Simulation summary

tetragonal Mg$_{2}$CdZnTe$_{4}$ (P$\bar{4}$m2, no. 115), at p = 1.5 GPa by DFT (PBEsol) (remark: without LO-TO splitting) -> maximum zone-center phonon frequency (no LO-TO splitting) 299 cm-1
orthorhombic SnSi$_{4}$C$_{5}$ (Imm2, no. 44) by r2SCAN meta-GGA (remark: without LO-TO splitting) -> maximum zone-center phonon frequency (no LO-TO splitting) 876 cm-1
tetragonal Rb$_{2}$Na$_{2}$SeTe (P4mm, no. 99) by r2SCAN meta-GGA (remark: without LO-TO splitting) -> maximum zone-center phonon frequency (no LO-TO splitting) 188 cm-1
TiPdS2 (P-6m2) by HSE06 hybrid DFT (remark: without LO-TO splitting) -> maximum zone-center phonon frequency (no LO-TO splitting) 483 cm-1
monoclinic Pd$_{2}$Se$_{2}$IBr$_{3}$ (Pm, no. 6), at the lattice parameters of Pd$_{2}$Te$_{2}$IBr$_{3}$ by r2SCAN+rVV10 (remark: without LO-TO splitting) -> maximum zone-center phonon frequency (no LO-TO splitting) 234 cm-1
LiAg2SbS4 (I-4), -0.5% uniaxial strain along [110] by HSE06 hybrid DFT (remark: without LO-TO splitting) -> maximum zone-center phonon frequency (no LO-TO splitting) 368 cm-1
rhombohedral CsAlSbH (R3m, no. 160) by DFT (PBEsol) (remark: without LO-TO splitting) -> maximum zone-center phonon frequency (no LO-TO splitting) 1567 cm-1
rhombohedral Hg$_{3}$ZnSTe$_{3}$ (R3m, no. 160) by DFT (PBEsol) (remark: without LO-TO splitting) -> maximum zone-center phonon frequency (no LO-TO splitting) 247 cm-1
alpha-cristobalite GeO2 (P41212) by PET-MAD-S 1.6 (machine-learned potential) (remark: without LO-TO splitting) -> maximum zone-center phonon frequency (no LO-TO splitting) 935 cm-1; vs observed: GeO2 (rutile-type, P42/mnm): highest zone-centre phonon = 873 cm⁻¹ (300 K, micro-Raman spectroscopy)
tetragonal MgNbNi$_{2}$ (P4/mmm, no. 123) by HSE06 hybrid DFT (remark: without LO-TO splitting) -> maximum zone-center phonon frequency (no LO-TO splitting) 288 cm-1
tetragonal GaAl$_{4}$N$_{2}$P$_{3}$ (I$\bar{4}$m2, no. 119) by r2SCAN meta-GGA (remark: without LO-TO splitting) -> maximum zone-center phonon frequency (no LO-TO splitting) 618 cm-1
tetragonal GaB$_{2}$N$_{2}$P (I$\bar{4}$m2, no. 119), at p = 9 GPa by DFT (PBEsol) (remark: without LO-TO splitting) -> maximum zone-center phonon frequency (no LO-TO splitting) 960 cm-1
trigonal Na$_{2}$SnSTe$_{2}$ (P3m1, no. 156) by DFT (PBEsol) (remark: without LO-TO splitting) -> maximum zone-center phonon frequency (no LO-TO splitting) 233 cm-1
cubic TiRuCoGa (F$\bar{4}$3m, no. 216), at p = 4 GPa by HISS (remark: without LO-TO splitting) -> maximum zone-center phonon frequency (no LO-TO splitting) 296 cm-1
tetragonal Ca$_{2}$La$_{4}$Sn$_{2}$CN (I4/mmm, no. 139) by SevenNet-l3i5 (machine-learned potential) (remark: without LO-TO splitting) -> maximum zone-center phonon frequency (no LO-TO splitting) 332 cm-1
L12 Ni$_{3}$Sn, under uniaxial strain of -0.8% in the [001] direction by r2SCAN meta-GGA (remark: without LO-TO splitting) -> maximum zone-center phonon frequency (no LO-TO splitting) 264 cm-1
1T-NbTe2 (P-3m1), +2.25% uniaxial strain along [11-20] by vdW-DF-C09 (remark: without LO-TO splitting) -> maximum zone-center phonon frequency (no LO-TO splitting) 253 cm-1; vs observed: unstrained NbTe2 (monoclinic distorted 1T, C2/m): highest zone-centre phonon = 254.1 cm⁻¹ (Raman spectroscopy)
tetragonal BaYPt$_{2}$ (P4/mmm, no. 123) by HSE06 hybrid DFT (remark: without LO-TO splitting) -> maximum zone-center phonon frequency (no LO-TO splitting) 174 cm-1
orthorhombic FeMg$_{2}$ (Cmcm, no. 63) by SevenNet-0 (machine-learned potential) (remark: without LO-TO splitting) -> maximum zone-center phonon frequency (no LO-TO splitting) 308 cm-1
cubic GeSe$_{2}$ (Pa$\bar{3}$, no. 205) by r2SCAN meta-GGA (remark: without LO-TO splitting) -> maximum zone-center phonon frequency (no LO-TO splitting) 252 cm-1
Zn2OS (Cm) by DFT (PBEsol) (remark: without LO-TO splitting) -> maximum zone-center phonon frequency (no LO-TO splitting) 480 cm-1
rhombohedral B$_{7}$As$_{2}$Sb$_{5}$ (R3m, no. 160) by MACE-MPA-0+D3(BJ) (machine-learned potential) (remark: without LO-TO splitting) -> maximum zone-center phonon frequency (no LO-TO splitting) 497 cm-1
rhombohedral PbZnSeTe (R3m, no. 160), at the lattice parameters of HgZnSeTe by DFT (PBEsol) (remark: without LO-TO splitting) -> maximum zone-center phonon frequency (no LO-TO splitting) 249 cm-1
trigonal HgMgS$_{2}$ (P3m1, no. 156) by DFT (PBEsol) (remark: without LO-TO splitting) -> maximum zone-center phonon frequency (no LO-TO splitting) 329 cm-1
hexagonal Sc$_{2}$NbB$_{6}$ (P6/mmm, no. 191) by DFT (PBEsol) (remark: without LO-TO splitting) -> maximum zone-center phonon frequency (no LO-TO splitting) 838 cm-1
trigonal In$_{2}$Ga$_{4}$PSb$_{5}$ (P3m1, no. 156) by r2SCAN meta-GGA (remark: without LO-TO splitting) -> maximum zone-center phonon frequency (no LO-TO splitting) 334 cm-1
monoclinic Ta$_{5}$Pt (C2/m, no. 12), +0.75% isotropic strain within the (100) plane by r2SCAN meta-GGA (remark: without LO-TO splitting) -> maximum zone-center phonon frequency (no LO-TO splitting) 186 cm-1
hexagonal Mo$_{3}$WN$_{4}$ (P$\bar{6}$m2, no. 187), under uniaxial strain of +1.6% in the [11$\bar{2}$0] direction by DFT (PBEsol) (remark: without LO-TO splitting) -> maximum zone-center phonon frequency (no LO-TO splitting) 587 cm-1
tetragonal Cu$_{4}$ZrS$_{4}$ (I$\bar{4}$2m, no. 121), -1.6% isotropic strain within the (110) plane by DFT (PBEsol) (remark: without LO-TO splitting) -> maximum zone-center phonon frequency (no LO-TO splitting) 460 cm-1
Ta$_{2}$GaC MAX phase, under uniaxial strain of +1.2% in the [1$\bar{1}$00] direction by DFT (PBEsol) (remark: without LO-TO splitting) -> maximum zone-center phonon frequency (no LO-TO splitting) 688 cm-1
monoclinic Y$_{3}$LuB$_{4}$ (Cm, no. 8), +1.6% isotropic strain within the (001) plane by r2SCAN meta-GGA (remark: without LO-TO splitting) -> maximum zone-center phonon frequency (no LO-TO splitting) 881 cm-1
SrMnIrP2 (I-4m2) by DFT (PBEsol) (remark: without LO-TO splitting) -> maximum zone-center phonon frequency (no LO-TO splitting) 405 cm-1